Simulation summary

## ScAl2GaN4 [R-3m]
DFT-PBEsol results
calculated density: 5.010 g cm⁻³
mean nearest-neighbour (NN) spacing: 2.082 angstrom
a: 2.979 angstrom
c-axis lattice parameter: 29.06 angstrom
average Al-site bond length (6 nearest neighbors): 2.062 angstrom

## Ti2RuMo [P4/mmm]
DFT-PBEsol results
calculated density: 8.275 g cm⁻³
mean nearest-neighbour (NN) spacing: 2.662 angstrom
a: 3.070 angstrom
c-axis lattice parameter: 6.234 angstrom
average Mo-site bond length (8 nearest neighbors): 2.693 angstrom

## calcium aluminum selenide (CaAl₂Se₄) [I-4, No. 82]
DFT-PBEsol results
calculated density: 3.844 g cm⁻³
mean nearest-neighbour (NN) spacing: 2.471 angstrom
a: 6.588 angstrom
c-axis lattice parameter: 8.159 angstrom
average Ca-site bond length (4 nearest neighbors): 2.956 angstrom

## Cr3Si-type Nb₃Sb, -1.2% uniaxial strain along [001]
DFT-PBEsol results
calculated density: 9.313 g cm⁻³
mean nearest-neighbour (NN) spacing: 2.682 angstrom
minimum distance from Nb to its nearest neighbors: 2.587 angstrom
longest Nb bond length in the first coordination shell: 3.211 angstrom
average transverse strain: 0.321 %
experimental value: unstrained Nb3Sb (β-W, Pm-3n): density 8.83 g/cm³

## ordered Sc₀.₅In₀.₂₅Ga₀.₂₅N [R-3m, No. 166]
DFT-PBEsol results
calculated density: 6.183 g cm⁻³
mean nearest-neighbour (NN) spacing: 2.216 angstrom
a: 3.182 angstrom
c-axis lattice parameter: 30.36 angstrom
average Ga-site bond length (6 nearest neighbors): 2.181 angstrom

## GaBP₂ [P-4m2, No. 115]
DFT-PBEsol results
calculated density: 3.824 g cm⁻³
mean nearest-neighbour (NN) spacing: 2.130 angstrom
a: 3.479 angstrom
c-axis lattice parameter: 10.22 angstrom
average B-site bond length (4 nearest neighbors): 2.045 angstrom

## B2 Mo₀.₅W₀.₅
DFT-PBEsol results
calculated density: 14.97 g cm⁻³
mean nearest-neighbour (NN) spacing: 2.722 angstrom
average distance from Mo to its 8 nearest neighbors: 2.722 angstrom
average distance from W to its 8 nearest neighbors: 2.722 angstrom

## gold sulfide (Au₂S) [Pn-3m, No. 224], +1% biaxial strain in the (001) plane
DFT-r2SCAN results
calculated density: 9.620 g cm⁻³
mean nearest-neighbour (NN) spacing: 2.286 angstrom
minimum distance from Au to its nearest neighbors: 2.286 angstrom
longest Au bond length in the first coordination shell: 2.286 angstrom
strain perpendicular to the (001) plane: -1.831 %
experimental value: unstrained Au2S (cubic, Pn-3m): density 11 g/cm³ (298 K)

## AsAlNP [Pmm2]
DFT-r2SCAN results
calculated density: 3.896 g cm⁻³
mean nearest-neighbour (NN) spacing: 2.083 angstrom
a: 3.312 angstrom
b-axis length: 4.210 angstrom
c-axis lattice parameter: 4.490 angstrom
average As-site bond length (4 nearest neighbors): 2.275 angstrom

## iridium nitride (Ir₂N) [Fm-3m, No. 225]
DFT-PBEsol results
calculated density: 17.72 g cm⁻³
mean nearest-neighbour (NN) spacing: 2.297 angstrom
a: 5.305 angstrom
average N-site bond length (8 nearest neighbors): 2.297 angstrom

## Rh₂LaB₂C [I4/mmm, No. 139]
DFT-r2SCAN results
calculated density: 8.071 g cm⁻³
mean nearest-neighbour (NN) spacing: 1.949 angstrom
a: 3.884 angstrom
c-axis lattice parameter: 10.32 angstrom
average Rh-site bond length (4 nearest neighbors): 2.221 angstrom
experimental value: a = 3.896, c = 10.247 Å (polycrystal, powder X-ray diffraction)

## intermetallic Mo₃Ir [P-6m2, No. 187]
DFT-PBEsol results
calculated density: 13.21 g cm⁻³
mean nearest-neighbour (NN) spacing: 2.727 angstrom
a: 2.746 angstrom
c-axis lattice parameter: 9.240 angstrom
average Mo-site bond length (12 nearest neighbors): 2.787 angstrom

## intermetallic IrRhAg₂ [P3m1, No. 156]
DFT-PBEsol results
calculated density: 14.04 g cm⁻³
mean nearest-neighbour (NN) spacing: 2.683 angstrom
a: 2.746 angstrom
c-axis lattice parameter: 9.249 angstrom
avg. 1NN shell distance (Ag site): 2.799 angstrom

## yttrium titanium nitride (YTi₃N₄) [Pm-3m, No. 221]
DFT-PBEsol results
calculated density: 5.668 g cm⁻³
mean nearest-neighbour (NN) spacing: 2.194 angstrom
a: 4.389 angstrom
average distance from Y to its 6 nearest neighbors: 2.194 angstrom
average distance from Ti to its 6 nearest neighbors: 2.194 angstrom

## titanium cadmium carbide (Ti₃CdC) [Pm-3m, No. 221]
DFT-PBEsol results
calculated density: 6.041 g cm⁻³
mean nearest-neighbour (NN) spacing: 2.270 angstrom
a: 4.192 angstrom
average Cd-site bond length (12 nearest neighbors): 2.964 angstrom
experimental value: a = 4.229 Å (cubic antiperovskite)

## Ru2RhAl3 [P-3m1]
DFT-PBEsol results
calculated density: 8.136 g cm⁻³
mean nearest-neighbour (NN) spacing: 2.571 angstrom
a: 4.204 angstrom
c-axis lattice parameter: 5.147 angstrom
average distance from Ru to its 8 nearest neighbors: 2.573 angstrom
average distance from Rh to its 8 nearest neighbors: 2.576 angstrom